Calculated properties

[G0W0@HSE06 with spin-orbit coupling] LiSrSb (Pnma): E_inv (G0W0, negative for inverted bands) = 2.13 eV, energy margin of the class assignment at the G0W0 level = 2.13 eV
[AFQMC on the volume (with the RPA's size correction)] YAgHg2F8 (I-4m2): volume from auxiliary-field quantum Monte Carlo = 14.13 A^3/atom, auxiliary-field quantum Monte Carlo correction to the volume = -0.4 %
[HSE06] SnP2Se6 (R3): computed bandgap energy = 1.4 eV
[r2SCAN+rVV10] Hg2InBi5 (Cm): relative excess of the density of states just below the Fermi level over that just above = 6 %, min(DOS just below EF, DOS just above EF) = 0.42 per eV per atom
[HSE06] Ba4Mg(CN2)4F2 (P21/c): computed bandgap energy = 5.0 eV
[HSE06] wurtzite-stannite Cu2MgSiS4: computed bandgap energy = 3.1 eV; vs experiment: band gap = 3.2 eV (powder, UV/Vis/NIR diffuse reflectance)
[HSE06] Li2CeN2 (P-3m1): computed minimum vertical gap between the valence and conduction bands = 2.80 eV
[r2SCAN] Ag2CuPO4 (P1): computed bandgap energy = 0.7 eV
[r2SCAN] Sr3Ni2Cu4P6 (I4/mmm): volume per atom = 16 A^3/atom
[r2SCAN] KZnSb (P-6m2), (0001) surface (remark: may be polar): γ_surf = 0.7 J/m²
[r2SCAN] K2Zr(BO3)2 (R-3m): shear modulus of elasticity = 40 GPa, Young's modulus E = 103 GPa
[PBEsol+DMFT at 600 K with a fixed double counting] Mn3Fe (Pmmm): percentage of magnetic-ion-derived states at the poorer edge of the DMFT gap Eg, reported as 0 if Eg is zero or set by a wide band = 0.00 %, DMFT lasting moment m averaged over the Mn sites = 3.07 Bohr magnetons